Calculated properties

- CH6BF4N3 (space group R3m): r2SCAN+D3(BJ) computed band gap 6.29 eV; vs measured: optical gap 6.42 eV (UV transmission cut-off edge)